Calculated properties

CaMg2PBi (P3m1), +2.4% biaxial strain in the (11-20) plane by DFT-PBE (remark: doubtful) → electron effective mass 0.12 m_e
stannite Cu2HgGeS4 (I-42m), -1% biaxial strain in the (001) plane by DFT-r2SCAN → lattice constant a 5.454 Å, lattice constant c 10.63 Å, density 5.551 g/cm³, mean distance to the nearest neighbour 2.300 Å, shortest distance from Ge to its first shell of neighbours 2.251 Å, longest distance from Ge to its first shell of neighbours 2.251 Å [observed: unstrained Cu2HgGeS4 (low-temperature tetragonal, I-42m): density = 5.5339 g/cm³ (calculated from X-ray cell); unstrained Cu2HgGeS4 (stannite, I-42m): a = 5.49, c = 10.55 Å (300 K)]
GeMoPd (P-62m), -1.5% biaxial strain in the (10-10) plane by PET-OMat-S (machine-learned potential) → volume 15 Å³/atom
AlSb (F-43m), -1.5% biaxial strain in the (001) plane by B3PW91 → calculated band gap 2.0 eV [observed: unstrained AlSb (zincblende, F-43m): band gap = 1.58 eV (300 K)]
ordered AlAs0.25P0.25Sb0.5 (P1) by DFT-PBE → density 3.664 g/cm³, mean distance to the nearest neighbour 2.495 Å, lattice constant a 7.240 Å, lattice constant b 7.245 Å, lattice constant c 9.365 Å
Se4VZr, two-dimensional crystal by PW91 → density of states within about 0.2 eV of the Fermi level 0.501 states/eV per atom, spin polarisation near the Fermi level 82.07 %, largest spin moment on one atom 1.174 μB
CIn2OTi4 (P-3m1), -1.5% biaxial strain in the (0001) plane, other dimensions held by DFT (LDA) → density of states within about 0.2 eV of the Fermi level 0.513 states/eV per atom
MgIr6Ga6 (P6/mmm) by MACE-MPA-0 (machine-learned potential) → elastic constant C44 7.94 GPa, Poisson's ratio (Hill average) 0.417
MoS8Sn3 (R-3m), +1.2% biaxial strain in the (0001) plane by DFT-r2SCAN → lattice constant a 7.486 Å, lattice constant c 17.59 Å, density 4.134 g/cm³, mean distance to the nearest neighbour 2.502 Å, shortest distance from Sn to its first shell of neighbours 2.594 Å, longest distance from Sn to its first shell of neighbours 2.613 Å
CrNbSe4, two-dimensional crystal by optB86b-vdW → work function 5.3 eV
LuNbO4 (P-4m2), at 5 GPa by DFT-HSE06 → calculated band gap 2.9 eV
HfO4Si (P-6m2), -2% biaxial strain in the (10-10) plane by DFT-r2SCAN → volume 23 Å³/atom [observed: unstrained HfO4Si (I41/amd): volume = 10.73 Å³/atom (diffraction)]
O5SbTa (Pm) by DFT-PBE → electron effective mass 0.48 m_e
CdO6Zn5 (R3) by HSE06@PBE → calculated band gap 2.2 eV
cubic CNb, +2.4% biaxial strain in the (001) plane, other dimensions held by DFT-PBEsol → lowest optical phonon at the zone centre (negative if imaginary) 465.2 cm⁻¹
Mn4ScTa (P-6m2), +0.8% biaxial strain in the (0001) plane by DFT-PBEsol → lattice constant a 4.810 Å, lattice constant c 7.804 Å, density 9.464 g/cm³, mean distance to the nearest neighbour 2.497 Å, shortest distance from Sc to its first shell of neighbours 2.794 Å, longest distance from Sc to its first shell of neighbours 2.945 Å
MgNi3O4 (R-3m), +2.4% biaxial strain in the (11-20) plane by PET-OMat-S (machine-learned potential) → volume 10 Å³/atom
As2Ni4Zr (P42/mnm) by DFT-PBE → largest spin moment on one atom 0.000 μB
Al5InN6 (R3) by AM05 → volume 11 Å³/atom
ClHg2P (P3m1), on the lattice of Cd2PCl by DFT-PBEsol (remark: doubtful) → mean Fermi velocity 3.997 10⁵ m/s
Ag2LuNiO4 (C2/m) by DFT-PBE → mean distance from the Ni site to its 6 nearest neighbours 2.034 Å
CdMg4O6Zn (P2/m) by DFT-PBEsol → calculated smallest direct gap 2.530 eV
ordered Sc0.25Ga0.25Al0.5N (Pm), +2.25% uniaxial strain along [010] by DFT-PBEsol → lowest optical phonon at the zone centre (negative if imaginary) 153.0 cm⁻¹, mean electronic relative permittivity 5.584, long-wavelength refractive index (mean over directions) 2.363
NiPtSi2 (Pmn21) by DFT-PBE → volume 14 Å³/atom